Comparing methods with experiment: volume

C18H22N2O6 (C2). Calculations give 9.01 Å³/atom with r2SCAN+rVV10. In the lab it is 9.40 Å³/atom (120 K, diffraction).

BaMo(PO4)2 (C2/m). Calculations give 14.2 Å³/atom with DFT (r2SCAN), 14.34 Å³/atom with hybrid DFT (HSE06), 14.99 Å³/atom with MACE-MPA-0 (machine-learned potential), 14.17 Å³/atom with r2SCAN+U and 14.16 Å³/atom with DFT-PBEsol. Experiment gives 14.06 Å³/atom (diffraction).

Li2Pr2Ge3 (Cmcm). Calculations give 20.99 Å³/atom with DFT (r2SCAN). Experiment gives 20.53 Å³/atom (200 K, diffraction).

FeSi-type ReSi. Calculations give 13.43 Å³/atom with hybrid DFT (HSE06), 13.55 Å³/atom with DFT (r2SCAN), 13.26 Å³/atom with DFT (LDA), 13.43 Å³/atom with PBE0 and 13.8 Å³/atom with DFT-PBE. Measurements give 13.61 Å³/atom (diffraction).